cubic spinel zinc indate was studied in DFT (PBEsol), where its isotropic shear modulus μ (Hill approximation) equals 56.80 GPa, its Young's modulus E in the Hill approximation equals 151.2 GPa, its elastic constant C11 equals 207.5 GPa, its elastic constant C12 equals 120.3 GPa, its elastic constant C44 equals 67.76 GPa and its νH equals 0.331. The (110) surface of MnFePdNi (Pmm2) (6.4 Å film) was studied in DFT (PBEsol), where its surface energy equals 2.0 J/m2. A (111) slab of L12 scandium trialuminide (#221) (11.8 Å thick film) was studied in WC, where its density of electronic states g(E) within roughly 0.2 eV on either side of the Fermi level equals 0.479 states/eV per atom. Within DFT-LDA, the (111) surface of Al (Fm-3m) (14.0 Å film) is found to have a density of electronic states g(E) within roughly 0.2 eV on either side of the Fermi level of 0.463 states/eV per atom. Experimentally, InTaO4 (P2/c) has a volume of 11.98 Å³/atom (diffraction). Within SevenNet-0 (machine-learned potential), wolframite InTaO4 (P2/c) is found to have a volume of 13 Å³/atom. A (010) slab of Hg2ZnSTe2 (#44) (4.4 Å thick film) was studied in SevenNet-0 (machine-learned potential), where its surface energy equals 0.1 J/m2. A (100) slab of C54 titanium digermanide (7.5 Å thick film) was studied in PET-MAD-S 1.6 (machine-learned potential), where its surface energy equals 1.6 J/m2. Within PET-OMat-S (machine-learned potential), NaLiS2 (#156) is found to have a volume of 20 Å³/atom. ZrTiN2 (R-3m) was studied in DFT (PBEsol), where its density of electronic states g(E) within roughly 0.4 eV on either side of the Fermi level equals 0.363 states/eV per atom. Sn4In3SbSe10 (#6) was studied in DFT (PBEsol), where its volume equals 26 Å³/atom. Within PBE+D3(BJ), ZrSnS2Se2 (#10) is found to have a volume of 24 Å³/atom. Within r2SCAN meta-GGA, the V_Si^0 defect (next to 2 Co, 2 Ni and 6 Si) in CoNi3Si8 (#65) (simulation box of 24 atoms) is found to have a density of electronic states g(E) within roughly 0.4 eV on either side of the Fermi level of 0.241 states/eV per atom. The (110) surface of VCoSi (F-43m) (7.6 Å film) was studied in r2SCAN meta-GGA, where its work function equals 4.4 eV. In4AlP4Sb (#8) was studied in MACE-MPA-0 (machine-learned potential), where its lowest optical phonon frequency at Γ (imaginary shown as negative) equals 46.96 cm^-1. A free-standing 2D crystal of Ge4SSeTe2 (#6) (2 ML) was studied in DFT-LDA (remark: doubtful), where its ionization potential (IP) equals 4.8 eV. TiTaSi4 (P21/m) was studied in DFT-LDA (remark: doubtful: it includes the strain energy of another functional's geometry), where its E_f equals -0.5 eV per atom.